Calculated properties

hexagonal Ti$_3$GeC$_2$ [P6$_3$/mmc, No. 194]
functional: r²SCAN, for the best-conducting or the mean polarisation
remark: above a zero of ε1 at 0.81 eV that is too damped to count
energy of the lowest-lying plasmon mode for the most conducting or the mean polarization: 18.09 eV

monoclinic InMgAgSe$_3$ [Cm, No. 8]
functional: r²SCAN+rVV10
calculated Kane energy at the minimum direct band gap: 1.38 eV

CaMg5P4 [P-3m1]
functional: r²SCAN
density ρ: 2.31 g cm⁻³
formation energy ΔE$_{cp}$ relative to the most competing phases: 21 meV per atom
cohesive energy: 3.38 eV atom⁻¹

triclinic Fe$_3$Ga$_2$P$_4$O$_{16}$ [P$\bar{1}$, No. 2]
functional: r²SCAN+U
density ρ: 3.85 g cm⁻³
formation energy ΔE$_{cp}$ relative to the most competing phases: 25 meV per atom

tetragonal ordered AlSb$_{0.75}$As$_{0.25}$ [I$\bar{4}$2m, No. 121]
functional: r²SCAN
average volume per atom: 27.7 Å³ per atom

Au2HfIn [Fm-3m]
functional: r²SCAN
average volume per atom: 19.1 Å³ per atom
lab value: volume = 17.28 Å³/atom (diffraction)

tetragonal CoFe$_6$Si [P4/mmm, No. 123], (111) surface
functional: r²SCAN
specific surface energy: 2.45 J m-2

tetragonal Sn$_2$TiO$_4$ [P4$_2$/mbc, No. 135]
functional: PBEsol, of the electrons alone, at long wavelengths
refractive index: 2.706
birefringence Δn: 0.046

monoclinic InRhCa$_4$ [C2/c, No. 15], (130) surface
functional: r²SCAN
WF: 2.95 eV

cubic TcAl$_2$Cl$_6$ [Fm$\bar{3}$m, No. 225]
functional: HSE06
calculated bandgap energy: 2.12 eV

tetragonal MnCd$_3$Te$_4$ [I$\bar{4}$2m, No. 121], temperature: 300
functional: Boltzmann equation in PBEsol
remark: without scattering by spins
average lattice thermal conductivity at 300 K from the Boltzmann transport equation (PBEsol): 4.30 W m-1 K-1
phonon thermal conductivity κ$_{ph}$ in the direction where it is lowest, from the Boltzmann equation with the PBEsol functional at 300 K: 4.15 W m-1 K-1
ratio of highest to lowest directional lattice thermal conductivity at 300 K from the Boltzmann transport equation with PBEsol: 1.06

cubic InCu$_2$Pa [Fm$\bar{3}$m, No. 225]
functional: r²SCAN
total magnetic moment per atom: 0.00 μ_B/atom

cubic cerium monoarsenide (CeAs) [Fm$\bar{3}$m, No. 225]
functional: r²SCAN
density ρ: 6.32 g cm⁻³
formation energy ΔE$_{cp}$ relative to the most competing phases: -294 meV per atom
cohesive energy: 5.17 eV atom⁻¹
N(E$_F$): 0.80 per eV per atom
lab value: cohesive energy = 247 kcal/mol, or 5.36 eV per atom (six-coordinate structure)

Cr3Si-type PtNb$_3$
functional: r²SCAN
root-mean-square Fermi speed ⟨v_F²⟩^(1/2): 1.84 10⁵ m/s
plasma energy along the a direction: 2.72 eV
b-axis plasma frequency: 2.72 eV
plasma frequency along the c axis: 2.72 eV

hexagonal molybdenum(IV) telluride (MoTe$_2$) [P6$_3$/mmc, No. 194]
functional: r²SCAN+rVV10
maximum directional lattice thermal conductivity at 300 K from the Boltzmann transport equation with r2SCAN: 26.17 W m-1 K-1

monoclinic ZnCu$_2$SiSeS$_3$ [Pc, No. 7], temperature: 300
functional: r²SCAN
maximum directional lattice thermal conductivity at 300 K from the Boltzmann transport equation with r2SCAN: 6.00 W m-1 K-1
isotope-pure κ$_{ph}$ at T = 300 K, averaged over directions (BTE, r2SCAN): 5.72 W m-1 K-1
relative weight of four-phonon processes in the scattering of heat-conducting phonons at 300 K (r2SCAN Boltzmann transport): 12.2 %
r2SCAN BTE mean free path Λ$_{50}$ at 50% thermal conductivity accumulation at 300 K: 169.7 nm
κ$_L$ along a at 300 K (BTE, r2SCAN): 5.61 W m-1 K-1
r2SCAN lattice thermal conductivity κ$_L$ in the b direction at 300 K from the phonon Boltzmann equation: 5.39 W m-1 K-1